monoclinic GeSi5 in C2/m, monoclinic, -2% [010] uniaxial strain by GGA-PBEsol => longest distance from Si to its first shell of neighbours 2.406 Å, mean transverse strain 0.431 %
monoclinic InVSe4 in P21/c, monoclinic by GGA-PBEsol => formation energy -0.44 eV per atom
hexagonal Sr5As3H in P63/mcm, hexagonal by GGA-PBEsol => formation energy -1.08 eV per atom
wurtzite GaN, under biaxial strain of +3% in the (11-20) plane, other dimensions fixed by GGA-PBE => lowest optical phonon at the zone centre (negative if imaginary) 135.6 cm⁻¹
monoclinic WCl2Br2 in Cm, monoclinic, at a pressure of 3 GPa by DFT-LDA => calculated band gap 0.00 eV
FeCo2Ni in R-3m by GGA-PBEsol => net magnetic moment 1.63 μB per atom
Ga3Li in Pm-3m, -2.4% biaxial strain in the (111) plane by GGA-PBE => calculated band gap 0.00 eV
beta-Sn in I41/amd, -2% biaxial strain in the (001) plane by PBE+D3 => calculated band gap 0.00 eV [measured: unstrained Sn (I41/amd): band gap 0 eV (a metal, no gap)]
tetragonal TlSbO2 in P4mm, tetragonal by GGA-PBE => hole mass (harmonic mean over directions) 0.779 m_e
tetragonal CdIn2SiO6 in I4/m, tetragonal by MACE-MPA-0 (machine-learned potential) (remark: without LO-TO splitting) => highest zone-center phonon frequency 908 cm⁻¹
tetragonal Sn3Si2C in I-4m2, tetragonal by DFT-LDA => density of states within about 0.2 eV of the Fermi level 0.095 states/eV per atom, shear modulus (Hill average) 41.98 GPa, Young's modulus (Hill average) 107.0 GPa, elastic constant C11 137.0 GPa, elastic constant C12 43.26 GPa, elastic constant C13 57.52 GPa
trigonal In3P2As in P3m1, trigonal by r²SCAN => calculated smallest direct gap 0.401 eV
tetragonal CsTlIBr in P4/mmm, tetragonal by GW (G0W0 from LDA) => calculated smallest direct gap 4.390 eV
HfZr2TiN4 in Pmm2 by GGA-PBE => density of states within about 0.2 eV of the Fermi level 0.286 states/eV per atom
trigonal AgNiAl3 in P3m1, trigonal by SevenNet-0 (machine-learned potential) => bulk modulus 111 GPa
alpha-Ga2O3 in R-3c, +1% biaxial strain in the (0001) plane, other dimensions held by GGA-PBE => mean electron effective mass 0.20 electron masses [measured: Ga2O3 (alpha (corundum, rhombohedral), R-3c): electron mass 0.297 m_e (film, in the basal plane, infrared ellipsometry)]
ordered MoSe0.5Te1.5, atomically thin sheet by HSE06@PBE (remark: doubtful) => electron affinity 3.58 eV
tetragonal Cs2AuInBr6 in P4/mmm, tetragonal by PET-OMAD-S (machine-learned potential) (remark: without LO-TO splitting) => highest zone-center phonon frequency 196 cm⁻¹
cubic KNbO3, -2.4% [111] uniaxial strain by GGA-PBE => calculated smallest direct gap 2.063 eV
Nb2NAsO in P2/m, at 4 GPa by GGA-PBEsol => density of states within about 0.2 eV of the Fermi level 0.504 states/eV per atom
tetragonal Sn2TiNbO6 in P4/mmm, tetragonal by GGA-PBEsol => density of states within about 0.2 eV of the Fermi level 0.268 states/eV per atom, spin polarisation near the Fermi level 4.92 %
monoclinic Ta2NbAl9 in C2/m, monoclinic by GGA-PBE => volume 16.0 Å³ per atom
orthorhombic W2Ag in Fmmm, orthorhombic, -0.75% [100] uniaxial strain by GGA-PBE => lattice constant a 3.172 Å, lattice constant b 4.437 Å, lattice constant c 14.14 Å, density 15.87 g/cm³, mean distance to the nearest neighbour 2.722 Å, shortest distance from W to its first shell of neighbours 2.719 Å
hexagonal FePd in P63/mmc, hexagonal by MACE-MPA-0 (machine-learned potential) => elastic constant C44 53.16 GPa, Poisson's ratio (Hill average) 0.331, longitudinal speed of sound in a polycrystal 5.091 km/s, transverse speed of sound in a polycrystal 2.559 km/s, elastic Debye temperature 353.8 K